* cadmium zinc telluride (CdZn4Te5) (P3m1): HSE06 hybrid DFT calculated smallest direct gap 1.86 eV
* copper mercury aluminum sulfide (CuHg2AlS4) (I-4), gap: HSE06, wavelength: 589, thickness: 500: r2SCAN with independent particles and HSE06's gap, at long wavelengths independent-particle refractive index in the long-wavelength limit 2.68, IPA birefringence Δn(0) in the static limit 0.100
* Ca2AlNbO6 (P21/c), (001) surface: r2SCAN meta-GGA γ_surf 1.41 J m⁻²
* intermetallic ZrAuZn4(0001) (P6/mmm): RPBE Ead of O using RPBE 0.39 eV, CO adsorption energy (RPBE) -0.76 eV, ΔE_O* − ΔE_CO* from RPBE 1.15 eV
* Ag8Pd(BC4N4)7(CN)4 (P1): r2SCAN meta-GGA ΔHf 0.35 eV/atom
* 3C-SiC (F-43m), start: r²SCAN: GW (G0W0@r2SCAN) calculated band-gap energy 2.57 eV [measured: band gap 2.3 eV]
* In2SeS2 (I41md): r2SCAN meta-GGA mass per unit volume 3.96 g/cm³, energy above the convex hull of competing phases 42 meV/atom, atomization energy per atom 3.34 eV/atom
* Cd5SeS4 (R3m): r2SCAN+rVV10 mass per unit volume 4.98 g/cm³, energy above the convex hull of competing phases 7 meV/atom, atomization energy per atom 2.93 eV/atom
* double perovskite NaLaMgWO6(021) (C2/m): r2SCAN meta-GGA γ_surf 1.10 J m⁻²
* Hf2AsTe2 (R-3m): DFT (PBEsol) ΔHf -0.93 eV/atom
* rubidium selenide (Rb2Se2) (P-62m): r2SCAN meta-GGA Wulff-shape surface energy Σγ_hkl A_hkl/ΣA_hkl 0.22 J m⁻², surface area fraction of the dominant form on the equilibrium crystal shape 52 %, equilibrium crystal shape (ECS) flatness 1, elongation of the equilibrium morphology 1.06, sphericity of the Wulff shape 0.933, formation energy of a 5 nm nanoparticle -1.039 eV/atom
* intermetallic Mn4Co3 (I4/mmm): r2SCAN, from the Fermi surface average plasma frequency 2.01 eV
* Mg3Rh2Cu (P-3m1): r2SCAN+rVV10 (remark: 57% if the elements aren't told apart) surface area fraction of the dominant form on the equilibrium crystal shape 31 %
* intermetallic NdMn4Al8(100) (I4/mmm): RPBE Ead of N using RPBE -1.04 eV
* Er2O2Se (P-3m1): DFT (PBEsol) Hubbard-I f-to-conduction-band excitation energy 6.4 eV
* platinum nitride (PtN2) (Pa-3), F_i defect: r2SCAN meta-GGA E_bind (single F interstitial) -5.30 eV, V(host + one F atom) − V(host) 15.4 Å³, change in total cell magnetisation on addition of one fluorine atom 1 μB
* Ti2BeSi2 (P4/mbm): r2SCAN meta-GGA magnetization M 0.00 Bohr magnetons per atom
* Hf3C2Cl2 (R-3m), no spin: r2SCAN meta-GGA average volume per atom 16.7 Å³/atom
* niobium chromium carbide (Nb2Cr2C3) (R-3m), (0001) surface plane: PET-MAD, on structures that it relaxed and DFT didn't (remark: on (0001), with the saddle 0.19 eV below the gas) dissociative adsorption barrier of gas-phase H2O (MLIP, on MLIP-relaxed structures) 0.00 eV
* Sc3Zr2N5 (Immm), (010) surface: r2SCAN meta-GGA work function Φ 2.02 eV
* K3V3O8 (P-3m1), (0001) surface: r2SCAN+rVV10 ionization potential 4.08 eV
* indium titanium oxide (In2Ti2O7) (C2/m), ion: H, by: interstitial, directions: 1: a search for hops corrected in HSE06 (with a learned potential, which alone relaxed some or all structures) hydrogen interstitial migration energy along the most favorable pathway (HSE06) 0.538 eV
* Cu2As (P4/nmm): r2SCAN meta-GGA average volume per atom 13.9 Å³/atom [measured: volume 14.21 Å³/atom (diffraction)]
* thallium calcium oxide (Tl2Ca3O6) (Pbam): r2SCAN meta-GGA rigidity modulus 49 GPa, Young's modulus E 129 GPa
* yttrium copper arsenide (YCuAs2) (P4/nmm), (102) surface plane: RPBE Ead of H using RPBE -0.12 eV, CH3 adsorption energy (RPBE) 0.65 eV, ΔE_H* − ΔE_CH3* from RPBE -0.78 eV
* Bi3O3S (R-3): HSE06 with spin-orbit coupling SOC-induced band gap narrowing (HSE06) 0.00 eV
* hexagonal YInO3 (P63cm): HSE06 hybrid DFT calculated smallest direct gap 3.87 eV, calculated Eg^SOC 3.57 eV [measured: band gap 3.8 eV (powder, diffuse reflectance edge)]
* L12 ScPt3: r2SCAN+rVV10 bulk modulus K 228 GPa
* BaBi2O6 (P-31m): r2SCANh average volume per atom 17.3 Å³/atom
* intermetallic TiFe2Co5(010) (Pbam): r2SCAN meta-GGA γ_surf 2.53 J m⁻²
* scheelite-type CaZnF4: an estimate of Ce³⁺'s light (r2SCAN+U ΔSCF and a learned potential's force constants, scaled to measurement) estimated Ce³⁺ 5d→4f emission energy 4.00 eV
* strontium yttrium fluoride (SrYF5) (C2/c): r2SCAN+rVV10 bulk modulus K 88 GPa